Task: estimate the GGA-PBEsol result for Ba6Sr4Ac2Cu3O6N6 in Immm.
Answer: calculated band gap Eg 0.0 eV

Q: What does HSE06 hybrid DFT give for TlSbF6 in R-3?
A: The calculated lowest direct bandgap is 5.89 eV.

Q: What does r2SCAN meta-GGA give for Li8Mg3Zn3S10 in Pmm2?
A: The ρ_calc is 2.46 g/cc, the energy relative to the most stable decomposition products is 27 meV per atom and the cohesive energy is 3.55 eV/atom.

Q: What does DFT-LDA give for TmAu3 in I4/mmm?
A: The G is 36 GPa and the E is 99 GPa.

Task: estimate the r2SCAN meta-GGA result for V3Ni10Cu5Pb2 in P-4m2, No. 115.
Answer: average surface energy of the equilibrium crystal shape 0.65 J/m², area fraction of the dominant facet family in the Wulff shape 77 %, flatness of the Wulff construction 6.56, equilibrium crystal shape (ECS) elongation 1, Wulff shape sphericity Ψ 0.55 and formation energy ΔEf for a 5 nm crystallite 0.049 eV/atom

Task: estimate the DD-r2SCANH result for B4ON3F in Pnma.
Answer: calculated band gap Eg 7.8 eV

Task: estimate the PET-MAD result for a (10-10)-oriented surface of AuTi3N2 in P63/mmc, No. 194.
Answer: MLIP molecular adsorption energy of H2O (MLIP-relaxed structures) -1.21 eV

Task: estimate the r2SCAN meta-GGA result for Hf18Si11N22 in P-62m, No. 189.
Answer: volume per atom 13 Å³/atom

Task: estimate the r2SCAN meta-GGA result for Ho2ZrRu2Si3 in Cmcm, No. 63.
Answer: ρ_calc 8.09 g/cc, energy relative to the most stable decomposition products 38 meV per atom and density of states at the Fermi energy 0.51 per eV per atom

Q: What does r2SCAN meta-GGA give for TlCaN in P4/nmm, No. 129?
A: The volume per atom is 19 Å³/atom.

Q: What does r2SCAN meta-GGA give for a (1 1 3)-oriented surface of Zr6CuAu2 in Fmmm, No. 69?
A: The surface energy per unit area is 1.8 J/m².

Task: estimate the HSE06 hybrid DFT result for rhombohedral neodymium aluminum oxide.
Answer: volume per atom 11 Å³/atom
As measured, NdAlO3 (R-3c) has a volume of 10.69 Å³/atom (diffraction).

Task: estimate the r2SCAN meta-GGA result for BaYAgSeS2 in P21/m.
Answer: volume per atom 26 Å³/atom

Q: What does r2SCAN meta-GGA give for GdBiV5O14(AsO4) in C2, No. 5?
A: The ρ_calc is 4.16 g/cc, the energy relative to the most stable decomposition products is 58 meV per atom and the cohesive energy is 5.57 eV/atom.

Task: estimate the r2SCAN+rVV10 result for Ba5W4O15 in P-3m1 (remark: the magnetic order is undecided).
Answer: net magnetic moment μ 0.0 μ_B/atom

Q: What does r2SCAN meta-GGA give for AuIn2 in Fm-3m, No. 225?
A: The formation energy from the elements is -0.3 eV/atom.
As measured, AuIn2 (Fm-3m) has a formation enthalpy of -18 kcal/mol (298.15 K).

Q: What does rev-vdW-DF2 give for FeSbS in P21/c, No. 14?
A: The ρ_calc is 7.03 g/cc and the energy relative to the most stable decomposition products is -67 meV per atom.
Measurements on it find a density of 6.72 g/cm³ (gudmundite, measured on natural mineral).

Task: estimate the HSE06 hybrid DFT result for Na6VO4(O2)2 in P21/m, No. 11 (remark: the magnetic order is undecided).
Answer: net magnetic moment μ 0.1 μ_B/atom

Q: What does r2SCAN meta-GGA give for Fe6BAs2 in P-62m, No. 189?
A: The volume per atom is 12 Å³/atom.

Q: What does r2SCAN meta-GGA give for a (0 1 0)-oriented surface of Ti8Ir4PtAu3Zn2 in Amm2, No. 38?
A: The adsorption energy E_ads of H at the r2SCAN level is -0.92 eV, the r²SCAN adsorption energy of OH is -2.45 eV and the ΔE(H*) − ΔE(OH*) computed with r2SCAN is 1.53 eV.

Task: estimate the r2SCAN meta-GGA result for Li3Zr12O8N8 in P2/m.
Answer: G 80 GPa and E 200 GPa

Q: What does r2SCAN meta-GGA give for molybdenum(IV) oxide (MoO2) in I41/a, No. 88?
A: The G is 131 GPa and the E is 341 GPa.

Q: What does r2SCAN meta-GGA give for a (2 1 1)-oriented surface of Fe4Pd4B in I4/mmm, No. 139?
A: The surface energy per unit area is 1.7 J/m².

Task: estimate the r2SCAN meta-GGA result for PaPd6Pb in P4/mmm, No. 123.
Answer: G 47 GPa and E 127 GPa

Task: estimate the r2SCAN+rVV10 result for K2Ba2Te3 in I213, No. 199.
Answer: volume per atom 40 Å³/atom

Q: What does r2SCAN meta-GGA give for a dilute Cu solute in Ti2NbB4 in Imm2, No. 44?
A: The Cu solution energy E_sol is 1.88 eV, the enthalpy of solution of Cu at saturation is 1.98 eV, the Cu-induced volume change per dopant atom is 8.6 Å^3 and the change in heat of solution ΔH_sol on going from the elemental reference to saturation is 0.10 eV.

Task: estimate the r2SCAN+rVV10 result for Cd3SnTe5 in P1, No. 1.
Answer: G 14 GPa and E 35 GPa

Task: estimate the PBEsol against the same mixture relaxed again result for barium ferrate(VI) (BaFeO4) in Pnma, No. 62 (compare: mixture).
Answer: energy above the competing phase assemblage at the GGA-PBEsol level -73 meV per atom

Q: What does HSE06 hybrid DFT give for In19AlSb4As16 in P1?
A: The volume per atom is 29 Å³/atom.

Q: What does r2SCAN+rVV10 give for tetraarsenic triselenide (As4Se3) in Pnma, No. 62?
A: The net magnetic moment μ is 0.0 μ_B/atom.

Task: estimate the r2SCAN meta-GGA result for Ti6GaC3 in P21/m, No. 11.
Answer: formation energy from the elements -0.7 eV/atom

Q: What does r2SCAN meta-GGA give for U3Rh4P4 in Immm, No. 71?
A: The net magnetic moment μ is 0.0 μ_B/atom.